Computed values

With PBEsol, we obtain for BaFe2P2I2 in Immm (+1% uniaxial strain along [100]) a unit-cell parameter a of 5.142 Å, a b-axis length of 7.047 Å, a lattice parameter c of 9.977 Å, a density ρ of 5.188 g/cc, a ⟨dNN⟩ of 2.386 Å and a shortest P nearest-neighbour distance of 2.091 Å. Calculations on Rb₄MnNi₂O₆ (rubidium manganese nickel oxide) in C2/m, No. 12 with PBE+U yield a volume of 19.8 Å³ per atom. Calculations on AuIn₈Sb (gold indium antimonide) in C222, No. 21 with PET-OMat-S (machine-learned potential) yield a volume of 27.7 Å³ per atom. Calculations on KAsO₂ in Pbcm, No. 57 (-1% biaxial strain parallel to (100)) with PW91 yield a volume of 19.2 Å³ per atom. Experiment gives unstrained KAsO2 (Pbcm) a volume of 18.03 Å³/atom (diffraction). With r2SCAN, we obtain for Li2TaVO6 in R3 (remark: doubtful: it includes the strain energy of another functional's geometry) an E_f of -2.73 eV/atom. Calculations on Zr2CoAuSn2 in R3m with MACE-MPA-0 (machine-learned potential) (remark: without LO-TO splitting) yield a highest optical phonon frequency at Γ of 231 1/cm. Calculations on InGa₆AlN₈ (indium gallium aluminum nitride) in P-42m, No. 111 with MACE-MPA-0+D3(BJ) (machine-learned potential) yield a volume of 11.7 Å³ per atom. With r2SCAN, we obtain for YSn₂ intermetallic in Fd-3m, No. 227 (remark: without LO-TO splitting) a highest optical phonon frequency at Γ of 175 1/cm. With HSE06, we obtain for LaBa₂PO₆ in Fm-3m, No. 225 a calculated lowest direct bandgap of 5.765 eV. With PBEsol, we obtain for MgSnN2 in P3m1 a volume of 14.1 Å³ per atom. Calculations on Nd₃CoB₄ (neodymium cobalt boride) in Immm, No. 71 with PBE yield a unit-cell parameter a of 4.175 Å, a b-axis length of 4.792 Å and a lattice parameter c of 13.43 Å. Calculations on W2SSe3 in P3m1 (-0.75% uniaxial strain along [1-100]) with r²SCAN+D3(BJ) yield a unit-cell parameter a of 3.246 Å, a lattice parameter c of 12.92 Å, a density ρ of 8.923 g/cc, a ⟨dNN⟩ of 2.483 Å, a shortest W nearest-neighbour distance of 2.412 Å and a longest W–neighbour distance in the first coordination sphere of 2.529 Å. With HSE06, we obtain for HfSSe in P3m1, No. 156 a calculated bandgap of 0.86 eV. Calculations on Co₆Cu intermetallic in R-3m, No. 166 (+1% biaxial strain parallel to (0001)) with CHGNet 0.3.0 (machine-learned potential) yield a total energy per atom referenced to zero strain of 1.510 meV atom⁻¹ and an avg. in-plane stress (+ = tension) of 2.260 GPa. With PBEsol, we obtain for Na2HgI4 in I-4 (+2% biaxial strain in the (001) plane, other dimensions held) a calculated lowest direct bandgap of 2.240 eV. Calculations on NbRu₂Co₃ intermetallic in P3m1, No. 156 with PBEsol yield a volume of 12.6 Å³ per atom. With PBE+D3(BJ), we obtain for MgInAlO₄ (magnesium indium aluminum oxide) in R3m, No. 160 (under uniaxial strain of -1% in the [1-100] direction) a calculated bandgap of 2.44 eV. Calculations on BiSbTe in P3m1, No. 156 with PBE+D3(BJ) yield a volume of 32.3 Å³ per atom. Calculations on Zn₅Se₃Te₂ in Imm2, No. 44 with r2SCAN yield a unit-cell parameter a of 4.139 Å, a b-axis length of 20.71 Å, a lattice parameter c of 5.819 Å, a density ρ of 5.453 g/cc, a ⟨dNN⟩ of 2.488 Å and a shortest Zn nearest-neighbour distance of 2.450 Å. Calculations on CdZnS₂ (cadmium zinc sulfide) in P3m1, No. 156 (uniaxially strained by +2% along [0001], zero transverse strain) with PET-OMAD-S (machine-learned potential) yield a total energy per atom referenced to zero strain of 3.281 meV atom⁻¹ and a uniaxial stress (tension positive) of 2.405 GPa. With PBE, we obtain for Li₂NbBiO₆ (lithium niobium bismuth oxide) in R3, No. 146 (-2% biaxial strain parallel to (0001)) a calculated bandgap of 1.78 eV. Calculations on nevskite (BiSe) (-0.8% biaxial strain parallel to (0001)) with GFN1-xTB (tight binding) yield a volume of 26.5 Å³ per atom. Measurements on unstrained BiSe (Fm-3m) find a volume of 26.87 Å³/atom (diffraction). With PBEsol, we obtain for GaAlAs₂ (gallium aluminum arsenide) in F-43m, No. 216 (remark: doubtful: it includes the strain energy of another functional's geometry) an E_f of -0.36 eV/atom. Calculations on a two-dimensional structure of CdNi₂Cl₆ (cadmium nickel chloride) with PET-OMat-S (machine-learned potential) yield an E_f of -0.95 eV/atom. Calculations on Ba₂SI₂ in Ibam, No. 72 with PBE yield a density ρ of 4.054 g/cc, a ⟨dNN⟩ of 3.205 Å, a unit-cell parameter a of 8.693 Å, a b-axis length of 13.48 Å, a lattice parameter c of 7.836 Å and an average S-site bond length (4 nearest neighbors) of 2.986 Å. Calculations on Zr₂Sr₂Se₃Te₃ in Amm2, No. 38 with rev-vdW-DF2 yield an E_f of -1.28 eV/atom. With LDA, we obtain for Hg₂Cd₂S₃Se in P3m1, No. 156 an E_f of -0.48 eV/atom. Calculations on CoNiAl₂ intermetallic in P2/m, No. 10 (-0.75% biaxial strain parallel to (010)) with WC yield a net magnetic moment μ of 0.14 Bohr magnetons per atom. With PBE, we obtain for Fe₆PtNi₅ intermetallic in P4/mmm, No. 123 (uniaxially strained by +1.6% along [110], zero transverse strain) a ⟨dNN⟩ of 2.528 Å, a shortest Ni nearest-neighbour distance of 2.522 Å and a longest Ni–neighbour distance in the first coordination sphere of 2.593 Å. Calculations on GeSi₃O₈ in P321, No. 150 with SevenNet-0+D3(BJ) (machine-learned potential) yield an E_f of -2.54 eV/atom. With PBE, we obtain for LiCu2 in I4/mmm an E_f of 0.01 eV/atom. With rev-vdW-DF2, we obtain for GaN in P63/mmc a CBM effective mass of 0.19 m₀. Experimentally, GaN (phase not stated) has an electron mass of 0.2 m_e (isotropic, conduction band minimum).